NbPt3 (I4/mmm), neutral Nb vacancy, 36-atom cell
functional: HSE06
mean density of states in a window of roughly ±0.4 eV centred on E_F: 0.412 states/eV per atom

Na3Sr3Sb2Bi, (10-10) thin film, around 14 Å in thickness, indices relative to the ordered structure's axes, outermost Sr exchanged for Ba
functional: PBEsol
E_vac − E_VBM: 2.50 eV

Ta2Mo (P-3m1), W substituting for Ta (next to 6 Mo and 2 Ta), 1 in 24
functional: r2SCAN+SOC
mean density of states in a window of roughly ±0.4 eV centred on E_F: 0.914 states/eV per atom

Na2NiO2 (Cmc21), Ga substituting for Ni, 1 in 6
functional: PBEsol
remark: doubtful
total spin magnetic moment of the cell: 0.237 μB
maximum atom-resolved spin moment: 0.227 μB

MgBeSe2 (magnesium beryllium selenide) (I-42d), (110)-oriented surface, 8.0 Å slab
functional: PBEsol
electron affinity (EA): 3.12 eV

RuNi3Al4 (P4/mmm), (110) surface, 8.3 Å film
functional: HSE06
mean density of states in a window of roughly ±0.2 eV centred on E_F: 0.294 states/eV per atom

GaAlBAs3 (Imm2)
functional: r2SCAN
calculated lowest direct bandgap: 0.998 eV

SrN6 (Fddd), (010) surface, 8.6 Å film
functional: HSE06
calculated lowest direct bandgap: 4.904 eV

SrNi2Si2 (I4/mmm), (101) surface, 11.2 Å film
functional: HSE06
vacuum work function: 4.37 eV

MgSnSi2O6 (R3), 2D form, thickness of 2 layers
functional: r2SCAN+D3(BJ)
remark: doubtful
electron affinity (EA): 0.71 eV

intermetallic MnCo4Ga5 (P4/mmm), (110)-oriented surface, 5.9 Å slab
functional: PBEsol+DMFT
max. long-lived d moment (PM state): 3.157 μB
maximum instantaneous local moment of a d shell: 3.398 μB

Y7Pt2Se2 (Imm2), neutral Y vacancy (next to 2 Pt and 2 Se), 33-atom cell
functional: r2SCAN+SOC
mean density of states in a window of roughly ±0.4 eV centred on E_F: 0.749 states/eV per atom

In6P2As3Sb (P2/m)
functional: r2SCAN
cell volume per atom: 23.1 Å³ per atom

Cs2WBr6 (cesium tungsten bromide) (Fm-3m)
functional: PBEsol
mean density of states in a window of roughly ±0.2 eV centred on E_F: 1.225 states/eV per atom

SnBr2 (P-3m1), sheet, 2 layers
functional: HSE06
calculated energy band gap: 2.84 eV
observed: bulk SnBr2 (Pnma): band gap = 3.4 eV (powder, 300 K, diffuse reflectance)

Ta2Ti3NbW8Cr2 (Pm)
functional: PBEsol
mean density of states in a window of roughly ±0.4 eV centred on E_F: 0.968 states/eV per atom
maximum phonon frequency at Γ (simulation cell): 285.3 cm-1
TaNb2W4Cr–TaTi2W4Cr mixing energy (R-3m endmembers as reference): -1.565 meV atom⁻¹

VGe2O6 (C2/c), (001) surface, 7.8 Å film
functional: r2SCAN
calculated energy band gap: 0.00 eV

PtPd3Al3Ge (R3), Li substituting for Pd, 1 in 12
functional: r2SCAN
substitutional energy: 1.12 eV

YLuO3 (Cm), N substituting for O (site 7 of 9), 1 in 18
functional: revPBE0
calculated E_LUMO − E_HOMO: 3.102 eV
total spin magnetic moment of the cell: 1 μB

SrSnO3 (strontium tin oxide) (R-3c), (11-20)-oriented surface, 8.6 Å slab
functional: r2SCAN+D3(BJ)-ATM
E_vac − E_VBM: 6.40 eV
observed: SrSnO3 (Pnma): ionisation energy = 7.923 eV (film, 11 nm, in situ UPS)

ordered In0.5Ga0.5As (I-42d), (110)-oriented surface, 10.4 Å slab
functional: PBEsol
electron affinity (EA): 4.12 eV

Mn5NiS8 (I-4m2), Zn substituting for Mn (4-fold site), 1 in 10
functional: vdW-DF-cx
remark: doubtful: the average over energy may be far from the value at the Fermi level itself, and can even change the other way
spin polarisation in the vicinity of the Fermi level: -44.97 %

ordered Mg0.2Hg0.4Zn0.4Te (R3m), (11-20)-oriented surface, 6.7 Å slab
functional: PBEsol
E_vac − E_VBM: 5.18 eV

La4Zn3Si5 (P-6m2), Al substituting for Zn (site 2 of 2), 1 in 9
functional: r2SCAN
remark: doubtful
substitutional energy: -0.11 eV